DFT results

1. Zn2TiO4 [Imma], Ga substituting for Zn (4-fold site), 1 in 8: PBE0-1/3 calculated largest E_g near the Fermi energy 2.784 eV, calculated HOMO-LUMO energy gap ΔE_HL 0.000 eV [measured: undoped Zn2TiO4 (cubic inverse spinel, Fd-3m): optical gap = 3.56 eV (direct Tauc plot, phase assigned within multiphase powder, diffuse reflectance Tauc plot)]
2. Tl2PtCl6 [No. 225], (111) slab, 16.8-Å-thick slab: PBEsol CBM depth below vacuum 5.14 eV
3. cooperite (PtS), rhodium incorporated on the platinum sublattice, 1 out of 16: SevenNet-l3i5 (machine-learned potential) ΔE_sub -0.12 eV
4. La4Ag3Cu [No. 123], (110) slab, 10.5-Å-thick slab: HSE06 (remark: doubtful) average DOS within approximately ±0.2 eV of the Fermi level 0.748 states/eV per atom
5. CaPtH4 [No. 71], (001) slab, 10.2-Å-thick slab: HSE06 calculated energy gap 2.48 eV
6. CuCrS2 [No. 160], neutral native chromium interstitial, 28-site supercell, all Δμ = 0 relative to the elemental phases: PET-OMat-S (machine-learned potential) ΔE_f 1.51 eV
7. Ti8Sn [No. 139], neutral carbon at an interstitial site, simulation box of 27 atoms: r²SCAN+SOC average DOS within approximately ±0.4 eV of the Fermi level 1.102 states/eV per atom
8. Bi2Pd [No. 225]: HSE06 average DOS within approximately ±0.2 eV of the Fermi level 0.322 states/eV per atom, Fermi-surface average of v_F 9.117 10⁵ m/s
9. InGeTe [No. 166]: r²SCAN+rVV10 (remark: doubtful: it includes the strain energy of another functional's geometry) heat of formation -0.25 eV per atom
10. BaPtIrGe2 [No. 119]: N12 average DOS within approximately ±0.4 eV of the Fermi level 0.465 states/eV per atom
11. Hf2ZrNbS8 [No. 164], selenium incorporated on the sulfur sublattice (site 1 of 4), 1 out of 24: r²SCAN+D3(BJ) ΔE_sub 0.55 eV
12. MoAs2 [C2/m]: OFR2 average DOS within approximately ±0.4 eV of the Fermi level 0.398 states/eV per atom
13. Hf2Pt2InSb [No. 122], (110) slab, 4.5-Å-thick slab: HSEsol calculated energy gap 0.29 eV
14. Ba2Pt6AlP [R-3m], neutral Ba interstitial, 30-atom cell, from the pure elements: PBEsol ΔE_f 2.28 eV
15. ordered RuAs1.5P0.5 [No. 6], lead incorporated on the phosphorus sublattice, 1 out of 4: HSE06 (remark: doubtful) calculated largest E_g near the Fermi energy 0.372 eV
16. Ni2GaO4 [I41/amd]: rMS-RPBEl average DOS within approximately ±0.4 eV of the Fermi level 0.402 states/eV per atom, DOS spin polarization near E_F 99.18 %, maximum local spin moment 1.305 μ_B
17. GaAl3N3As [No. 156], neutral nitrogen vacancy (next to 1 Al and 3 Ga), simulation box of 32 atoms: r²SCAN+SOC average DOS within approximately ±0.4 eV of the Fermi level 0.122 states/eV per atom
18. NiBiAsO5 [No. 2], neutral antisite nickel on the arsenic sublattice, simulation box of 32 atoms: r2SCAN calculated largest E_g near the Fermi energy 0.508 eV, calculated HOMO-LUMO energy gap ΔE_HL 0.249 eV
19. ScPd5Ag2 [No. 139], (100) slab, 8.0-Å-thick slab: PBEsol calculated energy gap 0.00 eV
20. Au6CuIn2 [No. 136], (001) slab, 6.0-Å-thick slab: HISS calculated energy gap 0.00 eV
21. ordered FeGa0.25Al0.75 [No. 47]: LDA average DOS within approximately ±0.4 eV of the Fermi level 1.134 states/eV per atom, DOS spin polarization near E_F -53.81 %, maximum local spin moment 0.905 μ_B
22. Ge6Si5C3 [Cm]: r2SCAN lattice constant a 25.69 angstrom, unit-cell parameter b 3.586 angstrom, cell parameter along the c axis 5.152 angstrom
23. 4H-SnS2 [P63mc]: evGW0@PBEsol calculated largest E_g near the Fermi energy 2.114 eV, calculated HOMO-LUMO energy gap ΔE_HL 2.114 eV [measured: band gap = 2.22 eV (4-layer polytype, optical absorption)]
24. HfZrNbS6 [P312]: r²SCAN+D3(BJ) lattice constant a 6.144 angstrom, cell parameter along the c axis 5.853 angstrom, mass density 4.816 g/cm³, average nearest-neighbor distance ⟨d_NN⟩ 2.500 angstrom, average layer-to-layer distance 5.853 angstrom
25. TiMnCoSn [No. 216], neutral antisite manganese on the titanium sublattice, 32-site supercell, all Δμ = 0 relative to the elemental phases: r2SCAN (remark: doubtful: the cells may be in different spin or electronic states, so their differences needn't come from the stated change) ΔE_f 1.15 eV
26. ZrIrP [No. 157], nickel incorporated on the iridium sublattice, 1 out of 9: r²SCAN+rVV10 average DOS within approximately ±0.4 eV of the Fermi level 0.472 states/eV per atom
27. TaW2 [No. 12], (001) slab, 18.2-Å-thick slab: r2SCAN average nearest-neighbor distance ⟨d_NN⟩ 2.730 angstrom, film thickness measured between the outermost atomic centers 16.96 angstrom, shortest interatomic distance 2.682 angstrom
28. Zr2Nb [No. 129], neutral antisite zirconium on the niobium sublattice, supercell of 24 atoms, under niobium-rich conditions: PBEsol ΔE_f 0.16 eV
29. TiVO4 [No. 44], (010) slab, 9.4-Å-thick slab: HSE06 valence band maximum below the vacuum level 5.68 eV
30. La2AgAl7 [No. 99], lead incorporated on the aluminum sublattice (site 4 of 5), 1 out of 28: PBEsol ΔE_sub 0.96 eV
31. ordered Cd0.2Zn0.8O [No. 82], (100) slab, 7.3-Å-thick slab: r2SCAN valence band maximum below the vacuum level 6.11 eV
32. Ag6TaNbTe8 [No. 115]: DSH calculated largest E_g near the Fermi energy 2.095 eV, calculated HOMO-LUMO energy gap ΔE_HL 2.095 eV